Computed values

SevenNet-l3i5 (machine-learned potential) run on ceria (CeO2) (space group Fm-3m) finished: longitudinal sound speed in the polycrystalline material = 6.097 km/s, polycrystalline shear wave velocity = 3.080 km/s, Debye temperature (elastic) = 430.7 K [experiment: longitudinal speed of sound = 6.357 km/s (cubic fluorite, ceramic, ultrasonic time of flight in Paris-Edinburgh press), transverse speed of sound = 3.39 km/s (cubic fluorite, ceramic, ultrasonic time of flight in Paris-Edinburgh press), Debye temperature = 455 K (polycrystal, calorimetric, T^3 term of the heat capacity below 10 K)]
PET-OMAD-S (machine-learned potential) run on bcc elemental antimony finished: longitudinal sound speed in the polycrystalline material = 3.376 km/s, polycrystalline shear wave velocity = 1.400 km/s, Debye temperature (elastic) = 159.3 K [experiment: Sb (R-3m): transverse speed of sound = 1.8 km/s (295 K); Sb (rhombohedral, R-3m): Debye temperature = 200 K (298 K, calorimetric); Sb (α-As type, R-3m): longitudinal speed of sound = 3140 m/s]